Computed values

DFT-r2SCAN run on Zr8ON10 (space group R-3m) finished: volume = 12.3 Å³/atom
HSE06+D3 run on CsMo2O4F5 (space group No. 15) finished: volume = 17.0 Å³/atom
DFT (LDA) run on InBi (indium bismuthide) (space group No. 129) finished: volume = 28.5 Å³/atom; vs experimental value: volume 29.88 Å³/atom (diffraction)
r2SCAN+D4 run on Lu2YC (space group P-3m1) finished: volume = 23.5 Å³/atom
DFT-r2SCAN run on CaYAlO4 (CALYO) (space group No. 63) finished: volume = 11.2 Å³/atom
r2SCAN+rVV10 run on Ba3TaF11 (space group No. 63) finished: volume = 14.4 Å³/atom
DFT-r2SCAN run on VW4Sb (space group No. 129) finished: volume = 17.5 Å³/atom
DFT-r2SCAN run on Mn5FeN2 (space group No. 65) finished: volume = 11.7 Å³/atom
DFT-r2SCAN run on Pt2AsTe3 (space group No. 12) finished: volume = 24.4 Å³/atom
DFT-r2SCAN run on Ta4C3 (space group No. 194) finished: volume = 12.4 Å³/atom
DFT-PBEsol run on Au2SiSe3 (space group No. 9) finished: volume = 23.0 Å³/atom
r2SCAN+rVV10 run on PbTa2S4 (space group No. 155) finished: volume = 20.9 Å³/atom
DFT-r2SCAN run on WPt2 (space group No. 63) finished: volume = 15.2 Å³/atom
DFT-r2SCAN run on Be2GeSiAs4 (space group No. 82) finished: volume = 19.4 Å³/atom
DFT-r2SCAN run on Ti6ReO14 (space group P-421m) finished: volume = 10.5 Å³/atom
r2SCANh run on AuTi2Ta(PO4)6 (space group No. 146) finished: volume = 13.1 Å³/atom
DFT-r2SCAN run on Sc2Zr2GeSi2Se (space group No. 63) finished: volume = 18.6 Å³/atom
r2SCAN+rVV10 run on Hf2WTe2 (space group No. 139) finished: volume = 23.1 Å³/atom
r2SCAN+U run on Ni5OF8 (space group No. 2) finished: volume = 11.1 Å³/atom
DFT-r2SCAN run on Ge2Ta4N3 (space group No. 187) finished: volume = 12.9 Å³/atom
DFT-r2SCAN run on YSc2TlN (space group P4/mmm) finished: volume = 19.2 Å³/atom
DFT-r2SCAN run on NdTaO4 (neodymium tantalate) (space group No. 88) finished: volume = 13.5 Å³/atom; vs experimental value: volume 13.81 Å³/atom (diffraction)
DFT-HSE06 run on ordered In1.5Al0.5O3 (space group No. 62) finished: volume = 12.6 Å³/atom
DFT-HSE06 run on Mg2Zn9GeF24 (space group No. 12) finished: volume = 11.9 Å³/atom
r2SCAN+rVV10 run on TlAlS2 (space group No. 15) finished: volume = 24.5 Å³/atom
DFT-HSE06 run on TlAuS2 (space group No. 90) finished: volume = 26.3 Å³/atom
DFT-HSE06 run on GaAsO4 (gallium orthoarsenate) (space group No. 12) finished: volume = 11.4 Å³/atom; vs experimental value: GaAsO4 (P3121): volume 13.61 Å³/atom (173 K, diffraction)
DFT-HSE06 run on Pd3As (space group No. 82) finished: volume = 15.2 Å³/atom
DFT-r2SCAN run on HfIr3 (space group No. 194) finished: volume = 15.3 Å³/atom; vs experimental value: HfIr3 (Pm-3m): volume 15.23 Å³/atom (diffraction)
r2SCAN+rVV10 run on SrHf(BO3)2 (space group R-3c) finished: volume = 12.0 Å³/atom
DFT-r2SCAN run on BaMg5Ge3 (space group No. 63) finished: volume = 23.6 Å³/atom
HSE06+D3 run on In3P3Se4S8 (space group No. 5) finished: volume = 24.2 Å³/atom